At the DFT-PBEsol level, InGaAl3P5 (R3m) (+1.2% biaxial strain in the (0001) plane) shows a CBM effective mass of 0.36 m₀. At the DFT (r2SCAN) level, Ni3Bi2Te2 (C2/m) shows an average volume per atom of 20.9 Å³/atom. According to DFT (r2SCAN), orthorhombic Pb2Co2FeMn (No. 26) (in the MnFeCo2Ge2 lattice) has a magnetic moment per atom of 1.22 μB/atom. According to DFT (r2SCAN), rhombohedral Ga4In3P3Sb4 (No. 160) (+2.25% strain along the [0001] axis, no transverse cell relaxation) has a nearest-neighbor distance averaged over all atoms of 2.584 Å, a smallest first-neighbour distance of phosphorus of 2.396 Å and a maximum distance from P to its first-shell neighbors of 2.606 Å. At the DFT-PBEsol level, trigonal NiCo2RuSi2 (No. 156) shows a GH of 64.23 GPa, a polycrystalline Young's modulus (Hill) of 177.5 GPa, an elastic stiffness constant C11 of 376.2 GPa, an elastic stiffness constant C12 of 246.1 GPa, an elastic stiffness constant C13 of 147.2 GPa and an elastic stiffness constant C33 of 424.3 GPa. At the DFT (r2SCAN) level, trigonal NaLaSeSO8 (No. 156) (in the LaAgSeSO8 lattice) (remark: doubtful) shows an orientationally averaged effective hole mass (harmonic average) of 2.565 m₀. At the DFT (r2SCAN) level, monoclinic Ni4Au5 (No. 12) (spin polarisation off) (remark: doubtful: it includes the strain energy of another functional's geometry) shows a total energy minus that of the run with ferromagnetic starting moments of 17.96 meV per Ni atom. According to DFT (r2SCAN), trigonal BiMg6Ca3Sb2As3 (No. 157) has an average volume per atom of 26.1 Å³/atom. At the DFT-PBEsol level, hexagonal InYCO (No. 186) shows an optical extinction coefficient at a wavelength of 193 nm of 1.929. According to vdW-DF-cx, Ba2BiTaO6 (R-3) has a 50th-percentile optical transition energy of 6.319 eV. According to DFT (r2SCAN), stibivanite (Sb2VO5) (No. 15) (ferromagnetic configuration) has a length of lattice vector a of 17.87 Å, a b of 4.851 Å, a lattice parameter c of 5.503 Å, a density ρ of 5.233 g/cm3, a nearest-neighbor distance averaged over all atoms of 1.896 Å and a conventional unit cell angle β of 94.96 deg. When Sb2VO5 (stibivanite-2M, C2/c) is measured, the density is 5.26 g/cm³ (calculated from X-ray cell). When Sb2VO5 (C2/c) is measured, a = 18.03, b = 4.8, c = 5.497 Å (on the paper's own axes). According to DFT (LDA), Ge8SiC7 (P3m1) (at 1.5 GPa) has a near-Fermi-level density of states (DOS, window half-width ≈ 0.4 eV) of 0.235 states/eV per atom.